Calculated properties

According to MACE-MPA-0 (machine-learned potential), Mn2SeTe (R3m) (remark: not the ground state; without LO-TO splitting) has a highest Γ-point phonon frequency of 201 cm⁻¹. At the PET-OMat-S (machine-learned potential) level, Fe3Ni5 (Pmm2) (remark: without LO-TO splitting) shows a highest Γ-point phonon frequency of 294 cm⁻¹. Measurements on unstrained PtO2 (α, P-3m1) find a highest zone-centre phonon of 560 cm⁻¹ (Eg, highest of Raman-active modes only, Raman scattering). At the DFT (LDA) level, α-platinum dioxide (P-3m1) ((0001) biaxial strain, ε = +2.4%) (remark: without LO-TO splitting) shows a highest Γ-point phonon frequency of 551 cm⁻¹. According to GFN1-xTB (tight binding), B4NP3 (Pmm2) (remark: without LO-TO splitting) has a highest Γ-point phonon frequency of 870 cm⁻¹. According to DFT-PBEsol, Pt2AgZn (Pmmm) (remark: without LO-TO splitting) has a highest Γ-point phonon frequency of 202 cm⁻¹. At the SevenNet-l3i5 (machine-learned potential) level, ordered CdS0.5Se0.5 (P3m1) ((0001) biaxial strain, ε = +1.5%) (remark: without LO-TO splitting) shows a highest Γ-point phonon frequency of 237 cm⁻¹. As measured, unstrained MoP (P-6m2) has a highest zone-centre phonon of 409 cm⁻¹ (single crystal, Raman at room temperature). According to DFT-PBEsol, molybdenum phosphide (P-6m2) ([11-20] axis strained uniaxially by -3%) (remark: without LO-TO splitting) has a highest Γ-point phonon frequency of 420 cm⁻¹. At the DFT-PBE level, Mg2TlIn (F-43m) (remark: without LO-TO splitting) shows a highest Γ-point phonon frequency of 160 cm⁻¹. At the PET-OMat-S+D3(BJ) (machine-learned potential) level, In2Ga2SSe3 (P3m1) (remark: without LO-TO splitting) shows a highest Γ-point phonon frequency of 284 cm⁻¹. According to PET-OMAD-S (machine-learned potential), WMo2C3 (P-6m2) (at 6 GPa) (remark: without LO-TO splitting) has a highest Γ-point phonon frequency of 744 cm⁻¹. At the DFT (LDA) level, ScCu2 (I4/mmm) ((001) biaxial strain, ε = +1.6%) (remark: without LO-TO splitting) shows a highest Γ-point phonon frequency of 273 cm⁻¹. According to rVV10, Ba2BiNbO6 (Pmm2) (remark: without LO-TO splitting) has a highest Γ-point phonon frequency of 728 cm⁻¹. According to PET-OMat-S (machine-learned potential), SrAl2Te4 (I422) (remark: without LO-TO splitting) has a highest Γ-point phonon frequency of 339 cm⁻¹. According to PET-OMat-S (machine-learned potential), ordered Ta0.5Nb0.5C (Pmm2) (using the TaNbN2 cell parameters) (remark: without LO-TO splitting) has a highest Γ-point phonon frequency of 575 cm⁻¹. According to DFT (LDA), ordered AlAs0.5Sb0.5 (R3m) (remark: without LO-TO splitting) has a highest Γ-point phonon frequency of 365 cm⁻¹. At the DFT (LDA) level, B2NP (R3m) ((0001) biaxial strain, ε = -2%) (remark: without LO-TO splitting) shows a highest Γ-point phonon frequency of 1041 cm⁻¹.